PBEsol gives ordered Ga0.5In0.5Sb0.5As0.5 [No. 1] a volume of 28 Å³/atom. PET-OMat-S (machine-learned potential) gives ZrRhGa [P-62m] a volume of 17 Å³/atom. PBEsol predicts that Ni5Sn3 [Cmmm] has a volume of 14 Å³/atom. r2SCAN predicts that Sc2Ni2GaSi (scandium nickel gallium silicide) [No. 12] has a volume of 14 Å³/atom. PBEsol predicts that Sc3Cu [Pnma] has a volume of 20 Å³/atom. r²SCAN+SOC gives Sc2SiSe [Cmcm] a volume of 19 Å³/atom. r2SCAN gives CaCu2Si (calcium copper silicide) [No. 166] a volume of 18 Å³/atom. HSE06 predicts that ordered Ba0.2Ca0.8Te0.6Se0.4 [No. 8] has a volume of 32 Å³/atom. SCAN+rVV10 predicts that ordered Mg0.25Cd0.5Zn0.25Te [No. 111] has a volume of 32 Å³/atom. PBEsol predicts that ordered Hg0.25Cd0.75S0.5Se0.5 [No. 8] has a volume of 27 Å³/atom. PBEsol gives SrPtAl3 [Fmm2] a volume of 20 Å³/atom. r²SCAN+D3(BJ) gives tetragonal yttrium niobate a volume of 12 Å³/atom. When YNbO4 (C2/c) is measured, the volume is 12.22 Å³/atom (diffraction). r2SCAN predicts that ordered CdSe0.25Te0.75 [No. 8] has a volume of 34 Å³/atom. PET-OMAD-S (machine-learned potential) predicts that SrCaMg8Ge6 [I4/mmm] has a volume of 22 Å³/atom. EAM (force field) gives Zr2Ni7 intermetallic [No. 12] a volume of 12 Å³/atom. As measured, it has a volume of 12.76 Å³/atom (diffraction). LDA predicts that V-phase Sc2AlSi2 has a volume of 17 Å³/atom. r2SCAN predicts that Cs2LuAgF6 (cesium lutetium silver fluoride) [No. 225] has a volume of 19 Å³/atom. r²SCAN-L predicts that ordered Co6Hf0.5Ti0.5Si4 [No. 187] has a volume of 12 Å³/atom. OFR2 gives Mg6ZnAl intermetallic [No. 65] a volume of 20 Å³/atom. rVV10 gives MgPb2I6 [C2/m] a volume of 41 Å³/atom. MACE-MPA-0 (machine-learned potential) gives ordered Mn3Si0.25Ge0.75 [No. 221] a volume of 12 Å³/atom. SevenNet-0 (machine-learned potential) gives ordered GaAs0.8Sb0.2 [No. 119] a volume of 25 Å³/atom. PBEsol predicts that Sc5Co4Ga intermetallic [No. 123] has a volume of 15 Å³/atom. r2SCAN gives Mg2Pb3Se3TeS [No. 44] a volume of 27 Å³/atom. PBEsol gives LiNbO3-type ZnSnO3 [R3c] a volume of 11 Å³/atom. PET-OMAD-S (machine-learned potential) predicts that ordered AlP0.5As0.5 [No. 187] has a volume of 17 Å³/atom. HSE06 predicts that RbHg2AlTe4 (rubidium mercury aluminum telluride) [No. 23] has a volume of 39 Å³/atom. PBEsol gives Ca4GeTe5 [No. 79] a volume of 30 Å³/atom. rVV10 gives ScAgP2Se6 [No. 163] a volume of 25 Å³/atom. r²SCAN+SOC predicts that AgIn4 [I4/m] has a volume of 24 Å³/atom. MACE-MPA-0 (machine-learned potential) predicts that Pd5Se (palladium selenide) [No. 12] has a volume of 16 Å³/atom. PBEsol gives HfVSn2O8 (hafnium vanadium tin oxide) [No. 71] a volume of 12 Å³/atom.